r2SCAN run on LaCoAl4 (space group Pmma) finished: volume = 18.1 Å³ per atom; vs lab value: volume = 18.40 Å³/atom (diffraction)
a hydrogen-like model (on r2SCAN's band mass) run on GaN, interstitial Al (Alᵢ) (remark: a hydrogen-like estimate) finished: defect's donor level, below the conduction-band bottom = 0.03 eV
r2SCAN run on (0001)-oriented Fe₂Co₂Al surface (space group R3̄m, #166) finished: surface energy = 2.70 J/m²
r2SCAN run on Mg7CdZn16S24 (space group Pm), (12-1) surface finished: surface energy = 0.54 J/m²
r2SCAN run on ScIr₃B (space group Pm3̄m, #221) finished: bulk modulus = 257 GPa
r2SCAN run on Zr₂MoIn (space group Fm3̄m, #225) finished: mean surface energy of the equilibrium shape = 1.84 J/m², flatness of the equilibrium shape = 1, elongation of the equilibrium shape = 1, sphericity of the equilibrium shape = 0.98, formation energy of a 5 nm particle = 0.098 eV per atom
r2SCAN run on (1 1 1)-oriented CaLa₂TiO₆ surface (space group P2₁/c, #14) finished: surface energy = 0.97 J/m²
r2SCAN run on CaSbF5 (space group Cc), (010) surface finished: ionization energy = 7.57 eV
r2SCAN+rVV10 run on Sr₃Ag₃In₈ (space group Immm, #71) finished: shear modulus = 32 GPa, Young's modulus = 81 GPa
r2SCAN run on Mg₁₃In₃ (space group Amm2, #38) finished: shear modulus = 17 GPa, Young's modulus = 44 GPa
HSE06 with spin-orbit coupling run on Zn₂Si₂AsP₃ (space group C2, #5) finished: excess of the least direct gap over the band gap by HSE06 with spin-orbit coupling = 0.00 eV, narrowing of HSE06's band gap by spin-orbit coupling = 0.02 eV
HSE06 run on Zr₃ZnN (space group Cmcm, #63) finished: theoretical band gap = 0.00 eV